LaAlGe [I41md], at 1.5 GPa | DFT (PBEsol) (remark: doubtful) | density of states within about 0.2 eV of the Fermi level: 0.170 states/eV per atom
PtZrGe [F$\bar{4}$3m], uniaxial ε_[110] = -3%, ε$_⊥$ = 0 | SevenNet-l3i5 (machine-learned potential) | energy relative to the unstrained cell: 11.57 meV/atom | uniaxial stress, positive in tension: -6.250 GPa
rocksalt SrS [Fm$\bar{3}$m], biaxial ε$_∥$ = -1.5%, (001) plane | PBE+D3(BJ) (remark: doubtful) | mean electron effective mass: 0.41 m_e
CuIr [P$\bar{6}$m2] | r2SCAN meta-GGA | volume: 13.2 Å³/atom
Sc$_2$PC$_2$ [I4/mmm], in the Sc$_2$BC$_2$ lattice | r2SCAN+rVV10 | density of states within about 0.2 eV of the Fermi level: 0.294 states/eV per atom
rhombohedral K4ZnAs2 [R-3m, rhombohedral] | r2SCAN meta-GGA | volume: 36.4 Å³/atom; vs experiment: volume 36.67 Å³/atom (293 K, diffraction)
LaAuGe [P63mc], at 0.5 GPa | DFT (PBEsol) | volume: 22.8 Å³/atom; vs experiment: LaAuGe (P63mc) at ambient pressure: volume 23.45 Å³/atom (diffraction)
B$_2$NP [P3m1], biaxial ε$_∥$ = +0.75%, (0001) plane | PET-OMat-S (machine-learned potential) | energy relative to the unstrained cell: 1.588 meV/atom | mean in-plane stress, positive in tension: 3.672 GPa
Pt2GeSi [P4/mmm], on the lattice of Ru2GeSi | r2SCAN meta-GGA | phonon-limited resistivity at 300 K: 12.2 μΩ cm
brucite MgH2O2 [P-3m1], +2% biaxial strain in the (0001) plane | PBE+D3(BJ) | elastic constant C33: 73.12 GPa | elastic constant C44: 29.42 GPa | energy relative to the unstrained cell: 3.537 meV/atom | mean in-plane stress, positive in tension: 3.826 GPa | Poisson's ratio (Hill average): 0.178; vs experiment: unstrained MgH2O2 (brucite, trigonal, P-3m1): C33 46.3 GPa (single crystal, 300 K, Brillouin scattering), C44 21.7 GPa (single crystal, 300 K, Brillouin scattering)
Ru$_3$Ta$_2$Ti [P4/mmm] | r2SCAN meta-GGA | volume: 15.3 Å³/atom
ω-Ti, at p = 3 GPa | DFT (PBEsol) (remark: without LO-TO splitting) | highest zone-center phonon frequency: 230 cm-1
rutile SnO2 [P42/mnm] | GW (G0W0 from PBE) | calculated smallest direct gap: 2.277 eV; vs experiment: band gap 3.6 eV (300 K, optical)
Zr$_2$CB [P$\bar{3}$m1] | DFT (PBEsol) | bulk modulus: 200 GPa
B11 ZrAg [P4/nmm] | DFT-LDA | density of states within about 0.2 eV of the Fermi level: 0.540 states/eV per atom | mean Fermi velocity: 5.173 10⁵ m/s
ordered AlP$_{0.5}$Sb$_{0.5}$ [P3m1] | DFT (PBEsol) (remark: doubtful) | mean lattice thermal conductivity at 300 K: 25.03 W/(m K) | lattice thermal conductivity along the c axis at 300 K: 16.39 W/(m K) | mean lattice thermal conductivity at 300 K with a single isotope of each element: 25.34 W/(m K)
Ni$_2$B [I4/mcm] | PET-OMAD-S (machine-learned potential) | elastic constant C44: 89.02 GPa | Poisson's ratio (Hill average): 0.328 | longitudinal speed of sound in a polycrystal: 6.937 km/s | transverse speed of sound in a polycrystal: 3.509 km/s | elastic Debye temperature: 574.0 K
body-centered tetragonal In, biaxial ε$_∥$ = +0.5%, (001) plane | r2SCAN meta-GGA | resistivity times mean free path, ρλ (in the basal plane): 6.739 10⁻¹⁶ Ω m² | resistivity times mean free path, ρλ (along c): 7.802 10⁻¹⁶ Ω m²
Al$_3$Pt$_2$ [P$\bar{3}$m1], uniaxial ε_[0001] = +1%, ε$_⊥$ = 0 | DFT (PBEsol) | phonon-limited resistivity at 300 K: 6.4 μΩ cm
anti-CdI2-type Ta$_2$C, at p = 3 GPa | rSCAN (remark: doubtful) | mean Fermi velocity: 4.553 10⁵ m/s
rocksalt ZrN, biaxial ε$_∥$ = -3%, (001) plane | DFT (PBEsol) | volume: 11.2 Å³/atom; vs experiment: unstrained ZrN (Fm-3m): volume 11.99 Å³/atom (diffraction)
PdAg [P4/mmm], on the lattice of PdZn | DFT (PBE) | mean Fermi velocity: 5.160 10⁵ m/s
FeSi-type AlPt | DFT (PBEsol) | density of states within about 0.2 eV of the Fermi level: 0.210 states/eV per atom | shear modulus (Hill average): 81.09 GPa | Young's modulus (Hill average): 214.8 GPa | elastic constant C11: 319.7 GPa | elastic constant C12: 145.7 GPa | elastic constant C44: 77.37 GPa
antifluorite Rb2S [Fm-3m], +1.2% biaxial strain in the (110) plane | GW (G0W0 from PBE) | calculated smallest direct gap: 3.952 eV
rocksalt CaSe [Fm$\bar{3}$m], at p = 1.5 GPa | DFT (PBEsol) | hole mass (harmonic mean over directions): 0.371 m_e | shear modulus (Hill average): 37.16 GPa | Young's modulus (Hill average): 92.01 GPa | elastic constant C11: 135.1 GPa | elastic constant C12: 20.27 GPa
ScAlN2 [R-3m] | DFT (PBEsol) | bulk modulus: 233 GPa
wurtzite SiC, biaxial ε$_∥$ = -1.5%, (0001) plane | GFN1-xTB (tight binding) | energy relative to the unstrained cell: 8.014 meV/atom | mean in-plane stress, positive in tension: -7.726 GPa
ordered Zr$_{0.5}$Hf$_{0.5}$N [P$\bar{6}$m2] | r2SCAN meta-GGA | bulk modulus: 267 GPa
AlCaSiH [P3m1] | DFT (PBEsol) | density: 2.381 g/cm³ | mean distance to the nearest neighbour: 2.091 Å | lattice constant a: 4.127 Å | lattice constant c: 4.546 Å | mean distance from the Ca site to its 3 nearest neighbours: 2.403 Å; vs experiment: a = 4.133, c = 4.761 Å (powder)
cubic BAs [F$\bar{4}$3m], at p = 12 GPa | PET-OMat-S (machine-learned potential) | mean lattice thermal conductivity at 300 K: 1070 W/(m K) | mean lattice thermal conductivity at 300 K with a single isotope of each element: 1191 W/(m K); vs experiment: BAs (zincblende, F-43m) at ambient pressure: thermal conductivity 1180 W/(m K) (single crystal, 298 K, isotopically pure 11B, highest of many spots, time-domain thermoreflectance)
GaSb, biaxial ε$_∥$ = -2.4%, (001) plane | PET-MAD-S 1.6 (machine-learned potential) | energy relative to the unstrained cell: 8.135 meV/atom | mean in-plane stress, positive in tension: -1.972 GPa
MgO, biaxial ε$_∥$ = +2.4%, (001) plane | PET-OMAD-S (machine-learned potential) | energy relative to the unstrained cell: 9.990 meV/atom | mean in-plane stress, positive in tension: 6.657 GPa